DFT results

| crystal | symmetry | system | functional | remark | result | measured |
|---|---|---|---|---|---|---|
| tetragonal In$_2$Sr$_3$O$_5$Se | P4/mmm | - | SevenNet-0 (machine-learned potential) | - | G$_{Hill}$ 15.05 GPa; Young's modulus E in the Hill approximation 42.15 GPa; C$_{11}$ 118.6 GPa; C$_{12}$ 110.1 GPa; C$_{13}$ 41.25 GPa; C$_{33}$ 74.32 GPa | - |
| monoclinic IrLi$_5$O$_4$ | C2/m | - | LDA | - | magnetization M 0.2 μ_B/atom | - |
| hexagonal VTaSi | P$\bar{6}$2m | - | PBEsol | - | magnetization M 0.1 μ_B/atom | - |
| trigonal Mn$_2$PbCl$_6$ | P$\bar{3}$1m | uniaxial ε_[0001] = +2%, ε$_⊥$ = 0 | PBEsol | doubtful | hole eff. mass (directional harmonic avg.) 1.245 mₑ | - |
| rhombohedral VZnO$_3$ | R$\bar{3}$ | - | PET-OMat-S (machine-learned potential) | - | C$_{44}$ 37.39 GPa; ν (Hill average) 0.358; longitudinal sound speed in the polycrystalline material 6.649 km/s; isotropic aggregate V$_S$ 3.125 km/s; Debye temperature derived from elastic moduli 476.5 K | - |
| tetragonal Y$_3$AgAs$_2$Te$_2$ | P$\bar{4}$m2 | - | optPBE-vdW | - | electron effective mass 1.00 mₑ | - |
| tetragonal Co$_3$Mn | P4/mmm | - | LDA | - | electronic density of states near the Fermi level (within about 0.2 eV) 1.600 states/eV per atom; DOS spin polarization near E$_F$ -24.79 %; maximum spin magnetic moment on a single atom 2.579 μB | Co0.75Mn0.25 (alloy, Fm-3m): ordered moment = 0.6 μB (for Co, average moment) |
| Sb2Ga2SSe5 | P-3m1 | -0.5% uniaxial strain along [11-20] | vdW-DF-cx | - | electronic density of states near the Fermi level (within about 0.2 eV) 0.160 states/eV per atom | - |
| tetragonal Pt$_7$Mn | I4/mmm | +0.75% [001] uniaxial strain | PBEsol | doubtful: the k-mesh, or the interpolation on it, may be too coarse | strain-induced change in total energy 0.468 meV atom⁻¹; tension-positive uniaxial stress 1.449 GPa | - |
| B6NAs5 | Pmm2 | - | HSE06 | - | theoretical energy band gap 1.2 eV | - |
| V5RhIn2 | P-4m2 | - | PBEsol | doubtful: two programs disagree under PBEsol | index of refraction n for 589 nm light 3.185; extinction coefficient at 589 nm 3.864; extinction coefficient at 193 nm 1.969 | - |
| rhombohedral Al$_5$In$_2$P$_6$As | R3m | (11$\bar{2}$0) plane strained biaxially by +1.5% | r2SCAN+rVV10 | - | theoretical smallest valence-to-conduction band gap at the same k-point 2.101 eV | - |